{"compound": "monoclinic Mg2CdZnO4", "space_group": "Cm, no. 8", "system": "neutral Cd on the Zn site, supercell size: 32 atoms", "method": "HISS", "calculated largest spacing between adjacent energy levels near the Fermi level [eV]": 3.476, "calculated energy gap between occupied and unoccupied states [eV]": 3.476}
{"compound": "orthorhombic SrPtO3", "space_group": "Cmcm, no. 63", "system": "neutral Pt-site vacancy, supercell size: 30 atoms", "method": "B1WC", "calculated largest spacing between adjacent energy levels near the Fermi level [eV]": 0.745, "calculated energy gap between occupied and unoccupied states [eV]": 0.000, "net spin magnetisation per cell [Bohr magnetons]": 2, "maximum local spin moment [Bohr magnetons]": 0.337}
{"compound": "tetragonal perovskite potassium manganese trifluoride", "space_group": "I4/mcm, no. 140", "method": "HSEsol", "calculated largest spacing between adjacent energy levels near the Fermi level [eV]": 5.028, "calculated energy gap between occupied and unoccupied states [eV]": 5.028, "maximum local spin moment [Bohr magnetons]": 4.416, "measured": "KMnF3 (Pnma): ordered moment = 4.8 μB (for Mn, give or take 0.2, at 10 K, by neutron diffraction, on a powder)"}
{"compound": "orthorhombic Sr2ZrO4", "space_group": "Pbam, no. 55", "system": "P substituting for O (5-fold site), site fraction 1/16", "method": "HSE06", "calculated largest spacing between adjacent energy levels near the Fermi level [eV]": 1.537, "calculated energy gap between occupied and unoccupied states [eV]": 1.537, "net spin magnetisation per cell [Bohr magnetons]": 1, "maximum local spin moment [Bohr magnetons]": 0.555}
{"compound": "monoclinic ScNiF5", "space_group": "C2/c, no. 15", "system": "neutral F-site vacancy (3-fold site), supercell size: 28 atoms", "method": "HSE06", "remark": "not the ground state", "calculated largest spacing between adjacent energy levels near the Fermi level [eV]": 3.006, "calculated energy gap between occupied and unoccupied states [eV]": 3.006, "net spin magnetisation per cell [Bohr magnetons]": 7, "maximum local spin moment [Bohr magnetons]": 1.804}
{"compound": "Cd4Zn2S3Te3", "space_group": "P3m1", "system": "Hg substituting for Cd (site 2 of 4), 1 in 12", "method": "HSE12", "calculated largest spacing between adjacent energy levels near the Fermi level [eV]": 1.169, "calculated energy gap between occupied and unoccupied states [eV]": 1.169}
{"compound": "tetragonal BaSrAg2Te2F2", "space_group": "P4mm, no. 99", "system": "S substituting for F, site fraction 1/8", "method": "HSE06", "calculated largest spacing between adjacent energy levels near the Fermi level [eV]": 2.080, "calculated energy gap between occupied and unoccupied states [eV]": 0.000}
{"compound": "rhombohedral InGa3Te2Se2", "space_group": "R3m, no. 160", "system": "neutral Se-site vacancy (site 1 of 2), supercell size: 32 atoms", "method": "vdW-DF3-opt1", "calculated largest spacing between adjacent energy levels near the Fermi level [eV]": 0.260, "calculated energy gap between occupied and unoccupied states [eV]": 0.260}